First-principles data

Crystal; Space group; Method; Remark; Result; observed
IrAu8; I4/mmm; PET-OMAD-S (machine-learned potential); -; "shear modulus (Hill average) 27.44 GPa; Young's modulus (Hill average) 78.35 GPa; elastic constant C11 225.0 GPa; elastic constant C12 150.2 GPa; elastic constant C13 169.4 GPa; elastic constant C33 201.2 GPa"; -
SrCaSn6; R-3m; PET-MAD-S 1.6 (machine-learned potential); -; "shear modulus (Hill average) 15.00 GPa; Young's modulus (Hill average) 39.18 GPa; elastic constant C11 59.80 GPa; elastic constant C12 22.10 GPa; elastic constant C13 24.01 GPa; elastic constant C33 45.06 GPa"; -
Y2SiS; I4_1/amd; SevenNet-l3i5 (machine-learned potential); -; "shear modulus (Hill average) 34.11 GPa; Young's modulus (Hill average) 88.68 GPa; elastic constant C11 176.0 GPa; elastic constant C12 32.53 GPa; elastic constant C13 27.17 GPa; elastic constant C33 143.3 GPa"; -
MoRh3Al2; P4/mmm; PET-OMat-S (machine-learned potential); -; "shear modulus (Hill average) 120.8 GPa; Young's modulus (Hill average) 304.9 GPa; elastic constant C11 386.2 GPa; elastic constant C12 99.51 GPa; elastic constant C13 160.9 GPa; elastic constant C33 312.0 GPa"; -
Au3Ag3Ga; P63/m; PET-OMat-S (machine-learned potential); -; "shear modulus (Hill average) 16.40 GPa; Young's modulus (Hill average) 46.65 GPa; elastic constant C11 126.3 GPa; elastic constant C12 97.24 GPa; elastic constant C13 81.78 GPa; elastic constant C33 130.4 GPa"; -
PtCu2Al; I-4m2; EAM (force field); -; "shear modulus (Hill average) 36.34 GPa; Young's modulus (Hill average) 99.60 GPa; elastic constant C11 161.2 GPa; elastic constant C12 111.1 GPa; elastic constant C13 117.5 GPa; elastic constant C33 139.0 GPa"; -
SrNiAgGe; P4/nmm; PET-OMat-S (machine-learned potential); -; "shear modulus (Hill average) 18.74 GPa; Young's modulus (Hill average) 49.55 GPa; elastic constant C11 80.38 GPa; elastic constant C12 24.97 GPa; elastic constant C13 36.72 GPa; elastic constant C33 61.57 GPa"; -
Ag2AlGaCl2Br6; P1; PET-OMat-S (machine-learned potential); -; "shear modulus (Hill average) 2.84 GPa; Young's modulus (Hill average) 7.08 GPa; highest zone-centre vibration of the computed cell 451.9 cm⁻¹; energy of mixing from AgGaClBr3 and AgAlClBr3 in the P1 structure 0.076 meV/atom; Poisson's ratio (Hill average) 0.248; longitudinal speed of sound in a polycrystal 1.593 km/s"; -
TaPt; Cmcm; PET-MAD-S 1.6 (machine-learned potential); -; "shear modulus (Hill average) 61.96 GPa; Young's modulus (Hill average) 171.7 GPa; Poisson's ratio (Hill average) 0.386; longitudinal speed of sound in a polycrystal 4.190 km/s; transverse speed of sound in a polycrystal 1.808 km/s; elastic Debye temperature 239.0 K"; -
Ti6Mo2Al3Co; Cmmm; PET-OMat-S (machine-learned potential); -; "shear modulus (Hill average) 60.46 GPa; Young's modulus (Hill average) 156.9 GPa; highest zone-centre vibration of the computed cell 328.4 cm⁻¹; energy of mixing from Ti3MoAl2 and Ti3MoCo2 in the Cmmm structure 8.176 meV/atom; Poisson's ratio (Hill average) 0.297; longitudinal speed of sound in a polycrystal 6.187 km/s"; -
Cd4ZnS5; I-4; Stillinger-Weber (force field); -; "shear modulus (Hill average) 37.93 GPa; Young's modulus (Hill average) 94.78 GPa; elastic constant C11 110.2 GPa; elastic constant C12 38.52 GPa; elastic constant C13 41.26 GPa; elastic constant C33 105.0 GPa"; -
Zr3CAs; Cmcm; PET-OMAD-S (machine-learned potential); -; "shear modulus (Hill average) 87.16 GPa; Young's modulus (Hill average) 217.2 GPa; Poisson's ratio (Hill average) 0.246; longitudinal speed of sound in a polycrystal 6.026 km/s; transverse speed of sound in a polycrystal 3.497 km/s; elastic Debye temperature 451.1 K"; -
Sc2ZrNiCu2Al2Ga; Amm2; GGA-PBEsol; doubtful; "shear modulus (Hill average) 57.36 GPa; Young's modulus (Hill average) 148.5 GPa; Poisson's ratio (Hill average) 0.294; longitudinal speed of sound in a polycrystal 5.867 km/s; transverse speed of sound in a polycrystal 3.167 km/s; elastic Debye temperature 419.2 K"; -
RhTeBr; C2/m; PET-OMAD-S+D3(BJ) (machine-learned potential); doubtful: it relaxed to a cell whose proportions differ from the given one's by over 8%; "shear modulus (Hill average) 28.19 GPa; Young's modulus (Hill average) 72.35 GPa; Poisson's ratio (Hill average) 0.283"; -
SnSi7C8; Pmm2; GFN1-xTB (tight binding); -; "shear modulus (Hill average) 127.0 GPa; Young's modulus (Hill average) 314.1 GPa; Poisson's ratio (Hill average) 0.236; Vickers hardness (empirical estimate) 19.18 GPa"; -
Sr3NBi; Pm-3m; GGA-PBEsol; -; "shear modulus (Hill average) 39.88 GPa; Young's modulus (Hill average) 93.64 GPa; elastic constant C11 104.2 GPa; elastic constant C12 19.69 GPa; elastic constant C44 38.39 GPa; Poisson's ratio (Hill average) 0.174"; -
Y4Co2NiGa; Pmm2; PET-OMat-S (machine-learned potential); -; "shear modulus (Hill average) 23.78 GPa; Young's modulus (Hill average) 64.27 GPa; highest zone-centre vibration of the computed cell 224.2 cm⁻¹; energy of mixing from Y4Co3Ga and Y4Ni3Ga in the Pmm2 structure 5.005 meV/atom; Poisson's ratio (Hill average) 0.351; longitudinal speed of sound in a polycrystal 4.173 km/s"; -
Pd3Se2; Cmcm; MACE-MPA-0 (machine-learned potential); -; "shear modulus (Hill average) 18.12 GPa; Young's modulus (Hill average) 51.16 GPa; Poisson's ratio (Hill average) 0.412; longitudinal speed of sound in a polycrystal 3.654 km/s; transverse speed of sound in a polycrystal 1.415 km/s; elastic Debye temperature 183.9 K"; -
Fe3Co3Ni2; Fmmm; MACE-MPA-0 (machine-learned potential); -; "shear modulus (Hill average) 68.59 GPa; Young's modulus (Hill average) 181.1 GPa; Poisson's ratio (Hill average) 0.320; longitudinal speed of sound in a polycrystal 5.541 km/s; transverse speed of sound in a polycrystal 2.852 km/s; elastic Debye temperature 422.9 K"; -
rock salt SrPo; -; PET-MAD-S 1.6 (machine-learned potential); -; "shear modulus (Hill average) 20.14 GPa; Young's modulus (Hill average) 50.30 GPa; elastic constant C11 75.21 GPa; elastic constant C12 12.45 GPa; elastic constant C44 14.85 GPa; Poisson's ratio (Hill average) 0.249"; -
CoPdAu2Sn4; C2/m; MACE-MPA-0 (machine-learned potential); -; "shear modulus (Hill average) 30.75 GPa; Young's modulus (Hill average) 82.86 GPa; Poisson's ratio (Hill average) 0.347; longitudinal speed of sound in a polycrystal 3.588 km/s; transverse speed of sound in a polycrystal 1.735 km/s; elastic Debye temperature 210.4 K"; -
Ta2WMo6; C2/m; EAM (force field); -; "shear modulus (Hill average) 113.6 GPa; Young's modulus (Hill average) 297.4 GPa; Poisson's ratio (Hill average) 0.309; longitudinal speed of sound in a polycrystal 5.653 km/s; transverse speed of sound in a polycrystal 2.974 km/s; elastic Debye temperature 392.0 K"; -
Rh6CrReAs8; Cm; PET-OMat-S (machine-learned potential); -; "shear modulus (Hill average) 58.12 GPa; Young's modulus (Hill average) 153.6 GPa; highest zone-centre vibration of the computed cell 274.0 cm⁻¹; energy of mixing from Rh3ReAs4 and Rh3CrAs4 in the Pm structure -3.424 meV/atom; Poisson's ratio (Hill average) 0.321; longitudinal speed of sound in a polycrystal 4.818 km/s"; -
Bi2SO6; C2/c; MACE-MPA-0 (machine-learned potential); -; "shear modulus (Hill average) 38.15 GPa; Young's modulus (Hill average) 102.8 GPa; Poisson's ratio (Hill average) 0.347; longitudinal speed of sound in a polycrystal 4.612 km/s; transverse speed of sound in a polycrystal 2.230 km/s; elastic Debye temperature 316.3 K"; -
Sn2Cd6TeSSe6; Amm2; PET-OMAD-S (machine-learned potential); -; "shear modulus (Hill average) 27.80 GPa; Young's modulus (Hill average) 72.76 GPa; highest zone-centre vibration of the computed cell 185.3 cm⁻¹; energy of mixing from SnCd3SSe3 and SnCd3TeSe3 in the I4mm structure -1.348 meV/atom; Poisson's ratio (Hill average) 0.309; longitudinal speed of sound in a polycrystal 3.830 km/s"; -
In3SbS6; P2_1/m; GGA-PBEsol; -; "shear modulus (Hill average) 18.51 GPa; Young's modulus (Hill average) 45.95 GPa; Poisson's ratio (Hill average) 0.241; longitudinal speed of sound in a polycrystal 3.363 km/s; transverse speed of sound in a polycrystal 1.963 km/s"; -
ScCuSnS3; Cmc2_1; MACE-MPA-0 (machine-learned potential); -; "shear modulus (Hill average) 24.05 GPa; Young's modulus (Hill average) 58.30 GPa; Poisson's ratio (Hill average) 0.212; longitudinal speed of sound in a polycrystal 3.915 km/s; transverse speed of sound in a polycrystal 2.366 km/s; elastic Debye temperature 283.0 K"; -
Cu3Sn2Bi; P6_3/mmc; MACE-MPA-0 (machine-learned potential); -; "shear modulus (Hill average) 21.35 GPa; Young's modulus (Hill average) 57.84 GPa; elastic constant C11 91.56 GPa; elastic constant C12 64.93 GPa; elastic constant C13 46.14 GPa; elastic constant C33 99.87 GPa"; -
AlIn5Ga2Te4Se4; Pm; PET-MAD-S 1.6+D3(BJ) (machine-learned potential); -; "shear modulus (Hill average) 15.68 GPa; Young's modulus (Hill average) 39.59 GPa; highest zone-centre vibration of the computed cell 365.9 cm⁻¹; energy of mixing from In3GaTe2Se2 and Al3GaTe2Se2 in the R3m structure -3.074 meV/atom; Poisson's ratio (Hill average) 0.262"; -
InGaPAs; P222_1; GGA-PBEsol; -; "shear modulus (Hill average) 36.50 GPa; Young's modulus (Hill average) 92.83 GPa; Poisson's ratio (Hill average) 0.272; Vickers hardness (empirical estimate) 5.511 GPa; longitudinal speed of sound in a polycrystal 4.810 km/s; transverse speed of sound in a polycrystal 2.693 km/s"; -
TaWCo4; P-3m1; EAM (force field); -; "shear modulus (Hill average) 69.07 GPa; Young's modulus (Hill average) 186.5 GPa; elastic constant C11 313.8 GPa; elastic constant C12 158.5 GPa; elastic constant C13 150.0 GPa; elastic constant C33 318.4 GPa"; -
rock salt SnTe; Fm-3m; MACE-MPA-0 (machine-learned potential); -; "shear modulus (Hill average) 20.75 GPa; Young's modulus (Hill average) 52.61 GPa; elastic constant C11 97.22 GPa; elastic constant C12 8.01 GPa; elastic constant C44 11.72 GPa; Poisson's ratio (Hill average) 0.268"; shear modulus = 20.8 GPa (isotropic average of measured elastic constants), Young's modulus = 51.2 GPa (ultrasonic pulse echo), C11 = 112.5 GPa (298 K), C12 = 7.5 GPa (298 K), C44 = 9.7 GPa (rock salt, 293 K), Poisson's ratio = 0.267 (isotropic average of measured elastic constants)